DFT results

Mo2Na3Br9 (space group P1) | r2SCAN+rVV10 | largest atomic moment: 1.94 μB | magnetisation: 0.00 T
CoAs2O4 (space group P21) | r2SCAN+U | largest atomic moment: 2.51 μB | magnetisation: 0.00 T | lead of parallel spins over the best other order: -26 meV per magnetic atom
Fe4Sr4O11 (space group Pmmm) | DFT (r2SCAN) | largest atomic moment: 3.44 μB | magnetisation: 0.00 T | size of the spin polarisation at Fermi level: 0.0 % | lead of parallel spins over the best other order: -4 meV per magnetic atom; vs measured: Fe4Sr4O11 (orthorhombic oxygen-vacancy-ordered perovskite, Cmmm): ordered moment 3.55 μB (powder, for Fe, neutron diffraction)
ilmenite-type VMnO3 (space group P-1) | DFT (r2SCAN) | largest atomic moment: 3.91 μB | magnetisation: 0.00 T | lead of parallel spins over the best other order: -12 meV per magnetic atom
Hg13Mn2Li2O3 (space group C2/m) | DFT (r2SCAN) | largest atomic moment: 3.97 μB | magnetisation: 0.00 T | size of the spin polarisation at Fermi level: 0.0 % | lead of parallel spins over the best other order: -44 meV per magnetic atom
WMnZnBr7 (space group C2/m) | r2SCAN+U+rVV10 (remark: the magnetic order is undecided) | largest atomic moment: 4.54 μB | magnetisation: 0.20 T | lead of parallel spins over the best other order: -135.7 meV per magnetic atom
CoLiS2 (space group I-42d) | DFT (r2SCAN) | largest atomic moment: 2.13 μB | magnetisation: 0.02 T | size of the spin polarisation at Fermi level: 0.0 % | lead of parallel spins over the best other order: -148 meV per magnetic atom
KMnCl3 (space group Pm-3m) | r2SCAN+rVV10 | largest atomic moment: 4.35 μB | magnetisation: 0.00 T | lead of parallel spins over the best other order: -83 meV per magnetic atom; vs measured: KMnCl3 (α, Pnma): ordered moment 4.6 μB (for Mn)
FeMnF5 (space group C2/c) | r2SCAN+U | largest atomic moment: 4.13 μB | magnetisation: 0.00 T | lead of parallel spins over the best other order: -83 meV per magnetic atom
Pd7Lu12 (space group Im-3) | DFT (r2SCAN) | largest atomic moment: 0.07 μB | magnetisation: 0.09 T | size of the spin polarisation at Fermi level: 53 % | lead of parallel spins over the best other order: 7.1 meV per magnetic atom
Co5H3 (space group C2/m) | DFT (PBE) | largest atomic moment: 1.42 μB | magnetisation: 1.31 T | size of the spin polarisation at Fermi level: 60 % | lead of parallel spins over the best other order: 102 meV per magnetic atom
Co5NaO8 (space group F-43m) | DFT (PBE) | largest atomic moment: 2.32 μB | magnetisation: 0.34 T | size of the spin polarisation at Fermi level: 96 % | lead of parallel spins over the best other order: 34 meV per magnetic atom
CoFeMn (space group Pnma) | DFT (r2SCAN) | largest atomic moment: 3.48 μB | magnetisation: 2.54 T | size of the spin polarisation at Fermi level: 55 % | lead of parallel spins over the best other order: 82 meV per magnetic atom
CoTeO3 (cobalt tellurite) (space group Pnma) | r2SCAN+rVV10 | largest atomic moment: 2.53 μB | magnetisation: 0.00 T | lead of parallel spins over the best other order: -19 meV per magnetic atom
Li2MoO3 (space group P-1) | r2SCAN+U | largest atomic moment: 1.02 μB | magnetisation: 0.00 T | lead of parallel spins over the best other order: -110 meV per magnetic atom
CrIn2Te3S (space group Pmmn) | DFT (r2SCAN) | largest atomic moment: 3.22 μB | magnetisation: 0.00 T | size of the spin polarisation at Fermi level: 0.0 % | lead of parallel spins over the best other order: -196 meV per magnetic atom
CrNbF6 (space group I4/mmm) | PBE+U | largest atomic moment: 3.11 μB | magnetisation: 0.00 T | lead of parallel spins over the best other order: -28 meV per magnetic atom
CrNiLi4N4 (space group P2/c) | DFT (r2SCAN) | largest atomic moment: 1.19 μB | magnetisation: 0.00 T | lead of parallel spins over the best other order: -8 meV per magnetic atom
CrNiLiF6 (space group R3) | DFT (r2SCAN) | largest atomic moment: 2.39 μB | magnetisation: 0.00 T | lead of parallel spins over the best other order: -9.5 meV per magnetic atom
Ti3Pt3Al2 (space group Cmcm) | DFT (r2SCAN) | largest atomic moment: 0.47 μB | magnetisation: 0.15 T | size of the spin polarisation at Fermi level: 11 % | lead of parallel spins over the best other order: 4 meV per magnetic atom
Tl2Cu2O3 (space group C2/m) | r2SCAN+rVV10 (remark: the magnetic order is undecided) | largest atomic moment: 0.30 μB | magnetisation: 0.09 T | size of the spin polarisation at Fermi level: 18 % | lead of parallel spins over the best other order: 4 meV per magnetic atom
Mn2MgP2 (space group P-3m1) | DFT (r2SCAN) | largest atomic moment: 3.77 μB | magnetisation: 0.00 T | lead of parallel spins over the best other order: -434 meV per magnetic atom
CoFe2N (space group C2221) | DFT (r2SCAN) | largest atomic moment: 2.58 μB | magnetisation: 0.00 T | size of the spin polarisation at Fermi level: 0.0 % | lead of parallel spins over the best other order: -33 meV per magnetic atom
Ru2RbO4F3 (space group Cm) | r2SCAN+rVV10 | largest atomic moment: 1.13 μB | magnetisation: 0.00 T | lead of parallel spins over the best other order: -225 meV per magnetic atom
Sr3Bi2Mn2O9 (space group Fmm2) | DFT (r2SCAN) (remark: the magnetic order is undecided) | largest atomic moment: 3.08 μB | magnetisation: 0.38 T | size of the spin polarisation at Fermi level: 37 % | lead of parallel spins over the best other order: 0.0 meV per magnetic atom
CrK2O3 (space group Cmcm) | DFT (r2SCAN) | largest atomic moment: 1.36 μB | magnetisation: 0.00 T | lead of parallel spins over the best other order: -110.5 meV per magnetic atom
VTiO4 (space group Cmc21) | r2SCAN+rVV10 (remark: the magnetic order is undecided) | largest atomic moment: 0.79 μB
VF2 (vanadium(II) fluoride) (space group P-3m1) | r2SCAN+U | largest atomic moment: 2.28 μB | magnetisation: 0.00 T | lead of parallel spins over the best other order: -7 meV per magnetic atom
Co3Cu3O8 (space group R-3m) | r2SCAN+U | largest atomic moment: 2.33 μB | magnetisation: 0.00 T | size of the spin polarisation at Fermi level: 19 % | lead of parallel spins over the best other order: -92 meV per magnetic atom
BiMnO3 (bismuth manganite) (space group Cc) | r2SCAN+U | largest atomic moment: 3.48 μB | magnetisation: 0.75 T | size of the spin polarisation at Fermi level: 100 % | lead of parallel spins over the best other order: 60 meV per magnetic atom; vs measured: BiMnO3 (monoclinic distorted perovskite, C2/c): saturation moment per atom 0.784 μB (magnetization); BiMnO3 (monoclinic perovskite, C2): ordered moment 3.2 μB (for Mn, 20 K, neutron powder diffraction)
MoO2H (space group Cmc21) | r2SCAN+U | largest atomic moment: 1.79 μB | magnetisation: 0.00 T
Sc6BeP (space group P21/m) | DFT (r2SCAN) | largest atomic moment: 0.27 μB | magnetisation: 0.22 T | size of the spin polarisation at Fermi level: 8 % | lead of parallel spins over the best other order: 8 meV per magnetic atom